At the LDA+SOC level, NbMn2Ga (Fm-3m) (spins ferromagnetic) shows an electronic density of states near the Fermi level (within about 0.4 eV) of 0.854 states/eV per atom, a highest spin moment of any atom of 1.089 Bohr magnetons and a largest orbital moment magnitude on any atom of 0.026 Bohr magnetons.
According to DFT-r2SCAN, Ti<sub>2</sub>Nb<sub>3</sub>Ta<sub>2</sub> (R-3m, #166) has a density ρ of 9.873 g cm⁻³, a mean NN distance of 2.814 Å, a unit-cell parameter a of 4.628 Å, a c of 20.03 Å and a Nb-site bond length averaged over the 8 nearest neighbours of 2.844 Å.
According to DFT-r2SCAN, La2Al2Pb3Ge (P3m1) has an electronic density of states near the Fermi level (within about 0.2 eV) of 0.505 states/eV per atom.
At the SOGGA level, Al<sub>2</sub>Ti (I4<sub>1</sub>/amd, #141) (P = 10 GPa) shows a calculated band-gap energy of 0.0 eV.
At the BEEF-vdW level, In<sub>3</sub>Te<sub>4</sub> (R-3m, #166) (applied [11-20]–[0001] shear of +2.25%) shows an electronic density of states near the Fermi level (within about 0.2 eV) of 0.210 states/eV per atom.
At the DFT-HSE06 level, Al<sub>2</sub>Rh<sub>4</sub>MnCr (P4/mmm, #123) shows a calculated band-gap energy of 0.0 eV.
At the DFT-HSE06 level, WZnS<sub>4</sub> (C2/c, #15) shows a calculated band-gap energy of 0.5 eV.
According to TM, Rh<sub>3</sub>TiZr<sub>2</sub> (Immm, #71) has an electronic density of states near the Fermi level (within about 0.2 eV) of 0.492 states/eV per atom.
According to DFT-r2SCAN, La2NiGa4Ge2 (I4/mmm) has a density ρ of 6.849 g cm⁻³, a mean NN distance of 2.714 Å, a unit-cell parameter a of 4.335 Å, a c of 19.62 Å and a Ga-site bond length averaged over the 11 nearest neighbours of 2.886 Å.
According to HSE06+BSE, C<sub>7</sub>H<sub>3</sub>F<sub>2</sub>As (P2<sub>1</sub>/m, #11) (P = 4 GPa) has a ground-state direct-exciton binding energy of 0.980 eV and an E<sub>opt</sub> (first bright exciton) of 2.217 eV.
At the DFT-HSE06 level, LuLiS<sub>2</sub> (R-3m, #166) (ε<sub>biax</sub> = -1.5% in the (0001) plane) shows a m<sub>e</sub>* of 0.41 m_e.
According to PET-OMat-S (machine-learned potential), Hg<sub>4</sub>Mg<sub>2</sub>Se<sub>4</sub>TeS (Cm, #8) has a G<sub>H</sub> of 14.47 GPa, an aggregate Young's modulus Y (VRH) of 38.89 GPa, a ν<sub>H</sub> of 0.344, a longitudinal sound speed in the polycrystalline material of 3.141 km s⁻¹, a S-wave velocity of the polycrystalline material of 1.533 km s⁻¹ and a Debye temperature (elastic) of 165.3 K.
According to DFT-PBEsol, RhFeMnGe (F-43m, #216) has a bulk elastic modulus of 230 GPa.
According to DFT-r2SCAN, Sr2HfNiO6 (P4/mmm) has a unit-cell parameter a of 4.015 Å, a c of 7.766 Å, a density ρ of 6.746 g cm⁻³, a mean NN distance of 2.088 Å, a shortest Sr–X distance (X in the first shell) of 2.681 Å and a maximum distance from Sr to its first-shell neighbors of 2.909 Å.
According to DFT-r2SCAN, wurtzstannite ZnCu<sub>2</sub>GeS<sub>4</sub> (+1.6% uniaxial deformation along [010]) has a m<sub>e</sub>* of 0.19 m_e.
According to MS0, Zr<sub>2</sub>Y<sub>2</sub>S<sub>7</sub> (Fd-3m, #227) has an average volume per atom of 24 Å³ per atom.
At the PET-OMat-S (machine-learned potential) level, NiCo<sub>8</sub>Ru<sub>2</sub> (C2/m, #12) shows a heat of formation of 0.1 eV/atom.
According to rVV10, CdS (Cmcm) has an average volume per atom of 23 Å³ per atom. As measured, CdS (F-43m) has a volume of 24.81 Å³/atom (diffraction).
According to DFT-HSE06, Sn<sub>2</sub>Pb<sub>3</sub>MgS<sub>6</sub> (P3m1, #156) (ε<sub>biax</sub> = -1.5% in the (0001) plane) (remark: doubtful: the gap is so narrow that the bands may be crossed or inverted) has a calculated minimum direct energy gap of 0.515 eV.
According to DFT-r2SCAN, PtRhScMg (P4/nmm, #129) has a density ρ of 9.497 g cm⁻³ and a mean NN distance of 2.743 Å.
According to DFT-PBEsol, Cu<sub>2</sub>BaO<sub>2</sub> (I4<sub>1</sub>/amd, #141) (ε<sub>biax</sub> = +2% in the (001) plane) has an energy relative to the unstrained structure of 2.402 meV atom⁻¹.
At the DFT-HSE06 level, Mg<sub>2</sub>GeS<sub>4</sub> (Fd-3m, #227) shows a calculated band-gap energy of 1.3 eV.
At the DFT-PBEsol level, In<sub>4</sub>N<sub>3</sub>P (Cm, #8) (ε<sub>biax</sub> = +1.6% in the (001) plane) shows an average volume per atom of 18 Å³ per atom.
At the PBEsol+SOC level, beta-USi<sub>2</sub> shows a magnetic moment of 0.3 μ_B/atom.